Calculated properties

According to PBE+D3(BJ), CdI2-type SnSe2 (+0.75% uniaxial strain parallel to [11-20]) has a lattice constant a of 3.844 Å, a lattice constant c of 5.992 Å, a density of 5.964 g/cm³, a mean distance to the nearest neighbour of 2.728 Å, a shortest distance from Sn to its first shell of neighbours of 2.728 Å and a longest distance from Sn to its first shell of neighbours of 2.737 Å. Experimentally, unstrained SnSe2 (P-3m1) has a = 3.811, c = 6.137 Å (powder X-ray diffraction). Experimentally, unstrained SnSe2 (trigonal, P-3m1) has a density of 6.01 g/cm³.

At the r2SCAN level, trigonal ordered Ta0.5Nb0.5N (space group P3m1) (under 20 GPa pressure) shows a lattice constant a of 3.055 Å, a lattice constant c of 18.04 Å, a density of 10.32 g/cm³, a mean distance to the nearest neighbour of 1.936 Å, a shortest distance from N to its first shell of neighbours of 1.930 Å and a longest distance from N to its first shell of neighbours of 2.070 Å.

At the PBE level, rhombohedral ordered Na0.5Li0.5TaO3 (space group R3) (+1.5% uniaxial strain parallel to [0001]) shows a lattice constant a of 5.378 Å, a lattice constant c of 14.10 Å, a density of 6.881 g/cm³, a mean distance to the nearest neighbour of 1.997 Å, a shortest distance from Na to its first shell of neighbours of 2.324 Å and a longest distance from Na to its first shell of neighbours of 2.568 Å.

According to r2SCAN, fcc Al (under 8 GPa pressure) has a lattice constant a of 3.894 Å, a density of 3.036 g/cm³, a mean distance to the nearest neighbour of 2.753 Å, a shortest distance from Al to its first shell of neighbours of 2.753 Å, a longest distance from Al to its first shell of neighbours of 2.753 Å and a change in volume of -7.018 %. Measurements on Al (Fm-3m) at ambient pressure find a density of 2.7 g/cm³ (cast). Measurements on Al (cubic, Fm-3m) at ambient pressure find a = 4.049 Å (300 K).

At the PBE level, WReO6 (space group P4/mmm) (at 3 GPa) shows a lattice constant a of 3.798 Å, a lattice constant c of 7.600 Å, a density of 7.060 g/cm³, a mean distance to the nearest neighbour of 1.892 Å, a shortest distance from Re to its first shell of neighbours of 1.880 Å and a longest distance from Re to its first shell of neighbours of 1.899 Å.

According to PBE, monoclinic ordered Sn0.1Si0.4Ge0.5 (space group Cm) (+4.5% uniaxial strain parallel to [001]) has a lattice constant a of 13.47 Å, a lattice constant b of 4.013 Å, a lattice constant c of 10.34 Å, a density of 4.102 g/cm³, a mean distance to the nearest neighbour of 2.460 Å and a shortest distance from Si to its first shell of neighbours of 2.423 Å.

According to PBE, TiMo2CrB4 (space group Amm2) (+2% biaxial strain in the (100) plane) has a lattice constant a of 6.022 Å, a lattice constant b of 3.181 Å, a lattice constant c of 8.499 Å, a density of 6.834 g/cm³, a mean distance to the nearest neighbour of 2.051 Å and a shortest distance from Mo to its first shell of neighbours of 2.300 Å.

At the PBE+D3(BJ) level, trigonal ordered In0.25Ga0.75Te (space group P3m1) shows a lattice constant a of 4.133 Å, a lattice constant c of 16.78 Å, a density of 5.580 g/cm³, a mean distance to the nearest neighbour of 2.627 Å, a shortest distance from In to its first shell of neighbours of 2.608 Å and a longest distance from In to its first shell of neighbours of 2.812 Å.

At the PBE level, orthorhombic ordered Ga0.75Al0.25As (space group Amm2) shows a lattice constant a of 4.077 Å, a lattice constant b of 8.147 Å, a lattice constant c of 11.50 Å, a density of 4.658 g/cm³, a mean distance to the nearest neighbour of 2.490 Å and a shortest distance from Ga to its first shell of neighbours of 2.496 Å.

According to PBEsol, In2Al2S5O (space group C2) (-2% uniaxial strain along [100]) has a lattice constant a of 10.52 Å, a lattice constant b of 6.157 Å, a lattice constant c of 6.396 Å, a density of 4.333 g/cm³, a mean distance to the nearest neighbour of 2.245 Å and a shortest distance from Al to its first shell of neighbours of 2.051 Å.

At the PBE+D3(BJ) level, HgAgBrI (space group P3m1) shows a lattice constant a of 4.174 Å, a density of 7.231 g/cm³, a mean distance to the nearest neighbour of 2.895 Å and a shortest distance from Hg to its first shell of neighbours of 2.900 Å.

At the PBEsol level, orthorhombic Cd1 Ni1 O4 (space group Imma) (under 9 GPa pressure) shows a lattice constant a of 5.120 Å, a lattice constant b of 5.824 Å, a lattice constant c of 9.625 Å, a density of 5.442 g/cm³, a mean distance to the nearest neighbour of 1.733 Å and a shortest distance from Ni to its first shell of neighbours of 1.827 Å.